First-principles data

We ran DFT (PBEsol) on a neutral missing gallium atom (v<sub>Ga</sub>) (next to 7 Ga, 2 Ni and 2 Sc) in Sc<sub>2</sub>CoNiGa<sub>10</sub> (space group P4/mmm) (28-atom cell, from the pure elements) and found that its ΔE<sub>f</sub> is 1.09 eV. We ran DFT-LDA on a (110)-oriented thortveitite-type scandium pyrogermanate surface (space group C2/m) (5.1 Å film) and found that its theoretical minimum direct band gap is 3.788 eV. We ran PBEsol+DMFT on the (110) surface of Ti2MnFe (space group P4/mmm) (4.1 Å film) and found that its maximum long-time d-shell magnetic moment in the paramagnetic phase is 1.530 Bohr magnetons, its largest equal-time local magnetic moment of any d shell is 2.439 Bohr magnetons and its mass enhancement factor is 2.215. We ran DFT-LDA on a (11-20)-oriented Ti<sub>2</sub>VMoC<sub>4</sub> surface (space group R3m) (7.5 Å film) (remark: doubtful: it includes the strain energy of another functional's geometry) and found that its surface energy is 3.53 J m-2. When Al<sub>2</sub>PbBr<sub>6</sub> (space group R3) is calculated with optPBE-vdW, the atomic volume is 34.9 A^3/atom. We ran DFT (PBEsol) on the (010) surface of Y2CuAl3 (space group Cm) (6.6 Å film) and found that its near-Fermi-level density of states (DOS, window half-width ≈ 0.2 eV) is 0.723 states/eV per atom. We ran HSE06 hybrid DFT on Bi<sub>3</sub>As<sub>5</sub>Te<sub>6</sub> (space group Pm) and found that its theoretical VBM–CBM gap is 0.00 eV. When a (110)-oriented InGaSSe surface (space group Pmn2<sub>1</sub>) (11.8 Å film) is calculated with DFT-LDA (remark: doubtful: it includes the strain energy of another functional's geometry), the surface energy is 0.35 J m-2. We ran DFT (PBEsol) on Pb<sub>2</sub>CdSeTe<sub>2</sub> (space group P3m1) and found that its Voigt–Reuss–Hill shear modulus is 19.39 GPa, its modulus of elasticity (Hill average) is 51.67 GPa, its stiffness matrix element C11 is 74.20 GPa, its stiffness matrix element C12 is 38.68 GPa and its stiffness matrix element C13 is 41.35 GPa. We ran r2SCAN meta-GGA on a (110)-oriented Mn<sub>3</sub>Fe<sub>3</sub>Ni<sub>4</sub> surface (space group P4/mmm) (3.5 Å film) and found that its E<sub>vac</sub> − E<sub>F</sub> is 4.38 eV. When TiNbCoSi<sub>2</sub> (space group C2/m) is calculated with HSE06 hybrid DFT, the atomic volume is 13.7 A^3/atom. When a neutral missing molybdenum atom (v<sub>Mo</sub>) (next to 3 Se and 3 Te) in TaMoSe<sub>2</sub>Te<sub>2</sub> (space group P3m1) (36-atom cell, from the pure elements) is calculated with PET-OMat-S (machine-learned potential) (remark: doubtful: it includes the strain energy of another functional's geometry), the ΔE<sub>f</sub> is 3.21 eV. We ran DFT (PBEsol) on a lithium-for-potassium substitution (Li<sub>K</sub>) in potassium sodium niobate (space group Pm) (1 in 4) and found that its theoretical widest band gap in the vicinity of the Fermi level is 1.745 eV and its theoretical energy of the lowest unoccupied state relative to the highest occupied state is 1.745 eV. We ran optPBE-vdW on the (11-20) surface of Hf2ZrTiN4 (space group R-3m) (4.7 Å film) (remark: doubtful: it includes the strain energy of another functional's geometry) and found that its surface energy is 2.92 J m-2. We ran EAM (force field) on CoNiCu4 (space group P3m1) and found that its lowest zone-center optical phonon frequency (negative if imaginary) is 57.95 cm⁻¹. We ran OFR2 on Ag<sub>4</sub>Cd<sub>2</sub>SiGeS<sub>8</sub> (space group Pm) (remark: doubtful: it includes the strain energy of another functional's geometry) and found that its enthalpy of formation is -0.46 eV per atom. When In6TeSe3S4 (space group P1) is calculated with DFT-LDA (remark: doubtful: it includes the strain energy of another functional's geometry), the ΔH<sub>mix</sub> relative to In<sub>3</sub>Se<sub>2</sub>S<sub>2</sub> (C2/m) and In<sub>3</sub>Te<sub>2</sub>S<sub>2</sub> (C2/m) is 0.972 meV per atom. When a (100)-oriented PtNi<sub>3</sub> surface (space group I4/mmm) (5.4 Å film) is calculated with HSE06 hybrid DFT (remark: doubtful: it includes the strain energy of another functional's geometry), the surface energy is 1.58 J m-2. When a niobium-for-tantalum substitution (Nb<sub>Ta</sub>) in TiAl3-type TaPd<sub>3</sub> (1 in 9) is calculated with r2SCAN meta-GGA, the near-Fermi-level density of states (DOS, window half-width ≈ 0.4 eV) is 0.380 states/eV per atom. We ran MACE-MPA-0 (machine-learned potential) on a neutral missing arsenic atom (v<sub>As</sub>) in tin arsenide (space group I4mm) (32-atom cell, Sn-rich) and found that its ΔE<sub>f</sub> is 0.59 eV. When a (100)-oriented Li<sub>2</sub>BaAs<sub>2</sub> surface (space group I4/mmm) (9.0 Å film) is calculated with HSE06 hybrid DFT, the valence band maximum below the vacuum level is 3.09 eV. We ran PBEsol+D3 on B3Si (space group Imma) and found that its theoretical widest band gap in the vicinity of the Fermi level is 1.380 eV and its theoretical energy of the lowest unoccupied state relative to the highest occupied state is 1.380 eV. In experiments on B3Si (Imma), the band gap is 2.0 eV (diffuse reflectance). We ran PET-OMat-S (machine-learned potential) on a copper-for-silver substitution (Cu<sub>Ag</sub>) in MgY<sub>3</sub>Ag<sub>4</sub> (space group P4/mmm) (1 in 16) and found that its ΔE<sub>sub</sub> is 0.29 eV. When CrMnCoSi (space group F-43m) is calculated with WC (remark: doubtful), the magnetic moment is 0.50 Bohr magnetons per atom.